| Crystal | Symmetry | System | experimental value | Theory | Remark | Result |
|---|---|---|---|---|---|---|
| sinoite (disilicon dinitride oxide) | - | under biaxial strain of +1.6% in the (100) plane | - | evGW0@PBEsol | - | calculated minimum vertical band gap 7.047 eV |
| Ba2 Cl1 Ga1 O3 | P4/nmm, no. 129 | - | - | HSE | - | calculated minimum vertical band gap 3.737 eV |
| Bi2 Ge1 Sn1 Te5 | R3m, no. 160 | - | - | LC-ωPBE | - | calculated minimum vertical band gap 3.450 eV |
| Al2 S1 Se1 Te1 | Cc, no. 9 | at the lattice parameters of Ga2TeSSe | - | HSE | - | calculated minimum vertical band gap 3.349 eV |
| antiperovskite Ca3SnO | Pm-3m | +1.5% biaxial strain in the (111) plane, other dimensions held | - | B1WC | - | calculated minimum vertical band gap 0.623 eV; energy difference ΔE with respect to the unstrained lattice 4.194 meV per atom; mean biaxial stress (tension positive) 2.270 GPa |
| ordered Mg0.5Hg0.5O | R-3m, no. 166 | under 8 GPa | - | DD-r²SCANH | - | calculated minimum vertical band gap 4.069 eV |
| Ba2WO5 | Pnma | +2% uniaxial strain along [001] | unstrained Ba2WO5 (Pnma): band gap = 3.9 eV (powder, UV-vis diffuse reflectance) | r²SCAN | - | calculated minimum vertical band gap 3.316 eV |
| Ga2CS | I-42d | - | - | mTASK | - | calculated minimum vertical band gap 2.806 eV |
| As2 Ga3 P1 | I-4m2, no. 119 | - | - | HSE | - | calculated minimum vertical band gap 1.725 eV |
| Hf1 La1 Nb1 O6 | P-31c, no. 163 | under biaxial strain of -1% in the (0001) plane | - | HSE | - | calculated minimum vertical band gap 5.447 eV |
| Pb3 Se4 Sr1 | Cmmm, no. 65 | at the lattice parameters of SrPb3S4 | - | RS-DDH | - | calculated minimum vertical band gap 0.734 eV |
| ordered Mg0.25Zn0.75O | I-42m, no. 121 | uniaxial strain ∥ [100]: +1% | Mg0.25Zn0.75O (alloy, wurtzite, P63mc): band gap = 3.8 eV (film, 300 K, optical absorption) | evGW@r²SCAN | - | calculated minimum vertical band gap 4.137 eV |
| As1 B2 N1 | P-4m2, no. 115 | uniaxial strain ∥ [001]: -1.6% | - | CAM-B3LYP | - | calculated minimum vertical band gap 3.838 eV |
| Al1 H6 Y1 | R-3m, no. 166 | - | - | HSE | doubtful | calculated minimum vertical band gap 2.295 eV |
| Li2SiF6 (lithium hexafluorosilicate) | P-31m, no. 162 | at the lattice parameters of Li2TiF6 | - | r²SCAN | - | calculated minimum vertical band gap 9.096 eV |
| AgGaCl3Br | P1 | - | - | HISS+SOC | - | calculated minimum vertical band gap 5.259 eV |